First-principles data

Within PBE+D3(BJ), tetragonal K2SrH2Br2 (P4/mmm) (at 8 GPa) is found to have a V/N of 23 Å³ per atom. α-quartz silica (-1% biaxial strain in the (0001) plane) was studied in hybrid DFT (HSE06), where its calculated band-gap energy equals 7.8 eV. In experiments on unstrained SiO2 (quartz, P3121), the band gap is 9.0 eV (approximate). orthorhombic Cd3In (Immm) (+1.6% uniaxial strain along [100]) was studied in PET-MAD-S 1.6 (machine-learned potential), where its V/N equals 23 Å³ per atom. cubic tantalum carbide (TaC) (Fm-3m) (on the lattice of VC) was studied in DFT (PBEsol), where its elastic modulus C44 equals 241.9 GPa, its νH equals 0.290, its aggregate compressional wave velocity VP equals 8.475 km/s, its polycrystalline transverse sound velocity equals 4.607 km/s and its Debye characteristic temperature from elastic data equals 741.9 K. Measurements on unstrained TaC (face centered cubic, Fm-3m) find a Poisson's ratio of 0.24. Measurements on unstrained TaC (phase not stated) find a Debye temperature of 489 K (powder, 7 to 273 K, bulk particles about 300 nm in size, X-ray diffraction). Within DFT (PBEsol), trigonal MgSnO2 (P3m1) is found to have a crystal density of 4.833 g/cc, an average nearest-neighbor distance of 2.067 Å, a unit-cell parameter a of 3.326 Å, a unit-cell edge length c of 25.10 Å and an average of the 4 shortest interatomic distances from the Sn site of 2.346 Å. cubic sodium arsenide (Na3As) (Fm-3m) was studied in MACE-MPA-0 (machine-learned potential), where its wavenumber of the lowest-lying optical phonon at the Brillouin zone centre (negative if imaginary) equals 94.32 cm^-1. m-lanthanum niobate (+1% biaxial strain in the (010) plane) was studied in DFT (PBEsol), where its longest Nb bond length in the first coordination shell equals 1.928 Å and its out-of-plane strain ε⊥ for the (010) orientation equals -0.875 %. Within MACE-MPA-0 (machine-learned potential), MnAs (P63/mmc) (started as P63/mmc) is found to have a formation energy from the elements of -0.3 eV per atom. Measurements on it find a formation enthalpy of -59 kJ/mol (single crystal, 298.15 K). Within DFT (PBE), hexagonal CdC6 (P6/mmm) (at 4.5 GPa) is found to have a unit-cell parameter a of 4.247 Å, a unit-cell edge length c of 6.076 Å, a crystal density of 3.228 g/cc, an average nearest-neighbor distance of 1.692 Å, a min. C–1NN distance of 1.415 Å and a longest C bond length in the first coordination shell of 1.416 Å. Within DFT (PBEsol), rhombohedral In3GaO6 (R32) (+2.25% biaxial strain in the (10-10) plane, other dimensions held) is found to have an average nearest-neighbor distance of 2.079 Å, a min. In–1NN distance of 2.127 Å and a longest In bond length in the first coordination shell of 2.346 Å. Within optB88-vdW, monoclinic SnGeSi (Cm) (+2.4% biaxial strain in the (100) plane) is found to have a V/N of 28 Å³ per atom. Within hybrid DFT (HSE06), anatase titanium dioxide (+3% biaxial strain in the (001) plane) is found to have a calculated band-gap energy of 3.4 eV. Experimentally, unstrained TiO2 (anatase, I41/amd) has a band gap of 3.2 eV. monoclinic CsLuC2O6 (C2/c) was studied in DFT (PBEsol), where its unit-cell parameter a equals 8.976 Å, its unit-cell parameter b equals 9.756 Å, its unit-cell edge length c equals 7.467 Å, its crystal density equals 4.713 g/cc, its average nearest-neighbor distance equals 1.547 Å and its interaxial angle β in the conventional cell equals 112.8 °. hexagonal C3Si (P63mc) was studied in DFT (PBE), where its crystal density equals 3.248 g/cc, its average nearest-neighbor distance equals 1.656 Å, its unit-cell parameter a equals 2.832 Å, its unit-cell edge length c equals 9.436 Å and its average of the 4 shortest interatomic distances from the C site equals 1.725 Å. hexagonal AuAg2Sn (P-6m2) was studied in DFT (r2SCAN) (remark: doubtful: it includes the strain energy of another functional's geometry), where its formation energy from the elements equals 0.2 eV per atom. rhombohedral zinc silicon nitride (ZnSiN2) (R3m) was studied in DFT (PBE), where its unit-cell parameter a equals 3.086 Å, its unit-cell edge length c equals 15.69 Å, its crystal density equals 4.678 g/cc, its average nearest-neighbor distance equals 1.790 Å, its min. Si–1NN distance equals 1.658 Å and its longest Si bond length in the first coordination shell equals 1.658 Å. hexagonal WPCl (P-6m2) was studied in DFT (LDA), where its wavenumber of the lowest-lying optical phonon at the Brillouin zone centre (negative if imaginary) equals 32.81 cm^-1. Within DFT (PBE), monoclinic ScGaAl2O6 (Cm) (remark: doubtful) is found to have a harmonic mean of the directional hole effective masses of 3.625 m_e. orthorhombic KNaPdF4 (Fmm2) was studied in PBE+U, where its calculated band-gap energy equals 0.0 eV. Within DFT (PBE), WTiO4 (Imm2) (+3.6% biaxial strain in the (001) plane) is found to have a N(E) within ~0.2 eV of EF of 0.295 states/eV per atom. Within DFT (PBEsol), tetragonal manganese(II) sulfide (MnS) (I-4m2) (-2% biaxial strain in the (001) plane) is found to have a V/N of 19 Å³ per atom. Experiment gives unstrained MnS (F-43m) a volume of 21.95 Å³/atom (diffraction). Ba2Mn3As2O2 (I-4m2) (-1% uniaxial strain along [110]) was studied in DFT (PBEsol), where its strain averaged over the two transverse directions equals 0.272 %. Within DFT (PBEsol), rhombohedral CdTiN2 (R-3m) is found to have a harmonic mean of the directional hole effective masses of 0.313 m_e. orthorhombic aluminium oxychloride (AlOCl) (Pmmn) (+2% uniaxial strain along [100], other dimensions held) was studied in PBE+D3(BJ), where its strain energy per atom equals 3.422 meV atom⁻¹ and its uniaxial stress (+ tensile, − compressive) equals 3.842 GPa. Within GFN1-xTB (tight binding), monoclinic SnGeSi4N8 (Pm) (+3% biaxial strain in the (001) plane, other dimensions held) (remark: doubtful) is found to have a harmonic mean of the directional hole effective masses of 2.378 m_e. Within DFT (PBE), monoclinic Sc3In2N5 (C2/m) (-0.5% uniaxial strain along [001]) is found to have a strain energy per atom of 0.281 meV atom⁻¹ and a uniaxial stress (+ tensile, − compressive) of -1.538 GPa. ZrVSiGe (Pmm2) (+2.4% biaxial strain in the (001) plane) was studied in DFT (PBE), where its N(E) within ~0.2 eV of EF equals 0.891 states/eV per atom, its strain energy per atom equals 11.96 meV atom⁻¹ and its mean in-plane stress σ∥ (positive = tensile) equals 4.647 GPa. CoMg2 (P-3m1) was studied in EAM (force field), where its isotropic shear modulus μ (Hill approximation) equals 22.25 GPa, its Young's modulus (Voigt–Reuss–Hill average) equals 59.57 GPa, its elastic modulus C11 equals 105.0 GPa, its elastic modulus C12 equals 48.03 GPa, its elastic modulus C13 equals 33.84 GPa and its elastic modulus C33 equals 113.5 GPa. Cd4S2SeTe (R3m) was studied in Stillinger-Weber (force field), where its V/N equals 28 Å³ per atom. monoclinic chromium(II) fluoride (CrF2) (P21/c) (+2.25% uniaxial strain along [100], other dimensions held) was studied in DFT (r2SCAN), where its average nearest-neighbor distance equals 1.984 Å, its min. F–1NN distance equals 1.984 Å and its longest F bond length in the first coordination shell equals 2.000 Å. Within DFT (LDA), 1T-chromium disulfide is found to have a V/N of 16 Å³ per atom. tetragonal Mn3Ir3Sn2 (P4mm) was studied in PET-OMat-S (machine-learned potential), where its V/N equals 15 Å³ per atom.